C3H9Br2N (P21/c): calculated and measured properties

Volume: calculated: r²SCAN+rVV10 10.99 Å³/atom | lab: 11.78 Å³/atom (296 K, diffraction)